DFT results

2H-SnS2, selenium dopant on a tin site, 1 in 9 | r2SCAN+rVV10 | calculated width of the largest electronic gap close to EF 1.711 eV | calculated HOMO-LUMO gap 1.711 eV [lab value: undoped SnS2 (berndtite, P-3m1): band gap = 2.1 eV]
Sr2Hf3S8 (C2/m), Br substituting for S (site 1 of 3), 1 in 16 | HSE06 | calculated width of the largest electronic gap close to EF 2.598 eV | calculated HOMO-LUMO gap 0.000 eV
pyrite-type ZnO2, niobium dopant on a zinc site, 1 in 8 | HSE06 (remark: doubtful) | calculated width of the largest electronic gap close to EF 1.813 eV [lab value: ZnO2 (Pa-3): band gap = 4.6 eV (nanostructure, optical absorption)]
tetragonal MgZn2S3 (I-4m2) | DD-PBE0 | calculated width of the largest electronic gap close to EF 4.019 eV | calculated HOMO-LUMO gap 4.019 eV